First-principles data

InSbO3 (space group R3m) (at 4.5 GPa) was studied in r2SCAN, where its V/N equals 15.0 Å3/atom.
Gd3GaO (space group Pm-3m) was studied in HSE06 (remark: not the ground state), where its V/N equals 21.8 Å3/atom.
ZnGeO3 (space group Amm2) was studied in rigid-ion Morse (force field), where its V/N equals 14.0 Å3/atom.
Ni3C (space group R-3c) (+2.4% biaxial strain in the (0001) plane) was studied in r2SCAN, where its V/N equals 9.8 Å3/atom.
Within optB88-vdW, GaAlInP3 (space group Cc, #9) is found to have a V/N of 22.7 Å3/atom.
Within PBEsol, GaLa2Si3 (space group Pmm2, #25) is found to have a V/N of 21.3 Å3/atom.
Within PBEsol, PtIrRuV (space group Pmmm, #47) is found to have a V/N of 13.7 Å3/atom.
8H-SiC (space group P63mc) was studied in Tersoff (force field), where its V/N equals 9.8 Å3/atom. In the lab, it shows a volume of 10.34 Å³/atom (8-layer polytype, diffraction).
CdZn3Ba2O6 (space group C2, #5) was studied in MACE-MPA-0 (machine-learned potential), where its V/N equals 14.7 Å3/atom.
Within HSE12s, SnZn2AuCa (space group I4mm, #107) is found to have a V/N of 22.0 Å3/atom.
Within MACE-MPA-0 (machine-learned potential), TiV5 (space group C2/m) is found to have a V/N of 13.9 Å3/atom.
AlBa (space group I4/mmm, #139) was studied in PET-OMAD-S (machine-learned potential), where its V/N equals 32.7 Å3/atom.
TiF3 (space group Pm-3m) was studied in optB88-vdW, where its V/N equals 15.0 Å3/atom. When TiF3 (R-3c) is measured, the volume is 14.53 Å³/atom (diffraction).
Within BEEF-vdW, 2H-SnS2 (biaxial ε∥ = -0.8%, (10-10) plane) is found to have a V/N of 25.2 Å3/atom.
Within PBEsol, PbSn2SiO8 (space group C2/m, #12) is found to have a V/N of 11.4 Å3/atom.
Within r2SCAN, GaInSc2N4 (space group Amm2, #38) (under uniaxial strain of -2.4% in the [100] direction) is found to have a V/N of 13.9 Å3/atom.
ZnRu2V (space group P4/mmm, #123) (under uniaxial strain of -1% in the [110] direction) was studied in HSE06, where its V/N equals 13.2 Å3/atom.
Within CAM-B3LYP, Li2Rb2SSe (space group P4mm, #99) is found to have a V/N of 25.1 Å3/atom.
In5As3SO2 (space group Pmm2, #25) (under uniaxial strain of +1.6% in the [100] direction) was studied in r2SCAN+rVV10, where its V/N equals 25.9 Å3/atom.
Within HSE03, GaAl3P2Bi2 (space group R3m, #160) is found to have a V/N of 25.9 Å3/atom.
Within r2SCAN, CuSnF6 (space group P-1) (-1.5% uniaxial strain along [010]) is found to have a V/N of 13.0 Å3/atom. When unstrained CuSnF6 (P-1) is measured, the volume is 13.44 Å³/atom (diffraction).
AlIn3As2Sb2 (space group Cmm2, #35) (under uniaxial strain of +0.5% in the [010] direction) was studied in PBEsol, where its V/N equals 29.9 Å3/atom.
CuAuLa2 (space group Fm-3m, #225) was studied in r2SCAN+SOC, where its V/N equals 25.6 Å3/atom.
CoVSi (space group F-43m, #216) was studied in r2SCAN, where its V/N equals 13.0 Å3/atom. Experiment gives CoVSi (Pnma) a volume of 12.23 Å³/atom (293 K, diffraction).